Computed values

* tin(IV) oxide (SnO$_{2}$) (P3$_{2}$21, #154), (0001) surface, t$_{film}$ = 8.3 Å: HSE06 hybrid DFT calculated smallest direct gap 3.410 eV; vs measured: bulk SnO2 (tetragonal, P42/mnm): band gap = 3.6 eV
* CdI2-type platinic oxide, nanosheet, layer count 4: HSE06@PBE calculated smallest direct gap 3.501 eV
* rutile germanium oxide (100), t$_{film}$ = 6.7 Å: PBE+D3(BJ) calculated smallest direct gap 2.041 eV; vs measured: bulk GeO2 (rutile, P42/mnm): band gap = 4.68 eV (10 K, optical absorption)
* lead(IV) fluoride (PbF$_{4}$) (I4/mmm, #139), nanosheet, layer count 3: HSE06@PBE calculated smallest direct gap 4.479 eV
* ordered Zr$_{0.5}$Hf$_{0.5}$O$_{2}$ (010) (P2$_{1}$/m, #11), t$_{film}$ = 6.9 Å: MS2 calculated smallest direct gap 4.636 eV
* Ge$_{2}$BiSbTe$_{5}$ (010) (Cm, #8), t$_{film}$ = 9.3 Å: HSE06@PBE (remark: doubtful: differences from other cells or methods may come from unequal k-meshes, smearings or other settings) calculated smallest direct gap 0.488 eV
* Ga3Al2As5 (Imm2): PBE0@PBE calculated smallest direct gap 1.983 eV; vs measured: Al0.40Ga0.60As (alloy, F-43m): band gap = 1.92 eV (film, 296 K, band-edge photoluminescence peak energy, composition by AES)
* WZ aluminium arsenide (11$\bar{2}$0), t$_{film}$ = 8.1 Å: HSE06 hybrid DFT calculated smallest direct gap 2.416 eV; vs measured: bulk AlAs (F-43m): smallest direct gap = 3.13 eV (Γ point)
* Na2Be2O3 (P21/c): HSE06@PBE calculated smallest direct gap 6.230 eV
* ordered GaAs$_{0.5}$Sb$_{0.5}$ (11$\bar{2}$0) (P3m1, #156), t$_{film}$ = 10.6 Å: HSE06+D4 calculated smallest direct gap 1.404 eV; vs measured: bulk GaAs0.5Sb0.5 (alloy, F-43m): band gap = 0.81 eV
* Mg2Zn3S5 (R3m): DFT (PBEsol) calculated smallest direct gap 2.286 eV
* double perovskite cesium sodium indium chloride (110), t$_{film}$ = 14.8 Å: PBEsol+D3 calculated smallest direct gap 2.719 eV; vs measured: bulk Cs2NaInCl6 (Fm-3m): optical gap = 4.9 eV (powder, UV-vis absorption)
* ZnCl2 (I-42d), (110) surface, 5.8 Å film: HSE06@PBE calculated smallest direct gap 5.801 eV
* β-MgCl2 (P-3m1), sheet, 2 layers: PBE0 calculated smallest direct gap 7.940 eV; vs measured: bulk MgCl2 (R-3m): band gap = 9.2 eV
* Ba$_{2}$LaSbO$_{6}$ (010) (C2/m, #12), t$_{film}$ = 6.1 Å: PBE+D3(BJ) calculated smallest direct gap 2.270 eV
* beta-TaNO (P21/c), (001) surface, 5.1 Å film: AM05 calculated smallest direct gap 1.907 eV; vs measured: bulk TaNO (P21/c): smallest direct gap = 2.67 eV (powder, optical)
* Zn$_{3}$SSe$_{2}$ (100) (Cmc2$_{1}$, #36), t$_{film}$ = 11.7 Å: DFT (PBEsol) calculated smallest direct gap 2.096 eV
* H$_{4}$NBr (110) (P$\bar{4}$3m, #215), t$_{film}$ = 14.0 Å: TPSS calculated smallest direct gap 4.059 eV
* CuPt-ordered GaP$_{0.5}$As$_{0.5}$ (11$\bar{2}$0) (R3m, #160), t$_{film}$ = 5.9 Å: PBEsol+D3(BJ) calculated smallest direct gap 0.526 eV; vs measured: GaP0.5As0.5 (alloy, F-43m): smallest direct gap = 2.04 eV (polycrystal, 1e+17 carriers per cm³, 300 K, electroreflectance)
* silicon(IV) oxide (SiO$_{2}$) (Pna2$_{1}$, #33): PBE+D3(BJ) calculated smallest direct gap 5.749 eV; vs measured: SiO2 (P42/mnm): optical gap = 8.75 eV (single crystal, 290 K, optical absorption threshold)
* zinc monoselenide (ZnSe), (110) surface, t$_{film}$ = 7.9 Å: HSE06 hybrid DFT calculated smallest direct gap 3.144 eV; vs measured: bulk ZnSe (F-43m): band gap = 2.6 eV (300 K)
* InGaNAs (11$\bar{2}$0) (P3m1, #156), t$_{film}$ = 3.8 Å: DFT-LDA calculated smallest direct gap 1.665 eV
* B$_{2}$NP (11$\bar{2}$0) (R3m, #160), t$_{film}$ = 5.8 Å: HSEsol calculated smallest direct gap 2.027 eV
* AlSb (F-43m): PBEsol+D3 calculated smallest direct gap 1.632 eV; vs measured: smallest direct gap = 2.3 eV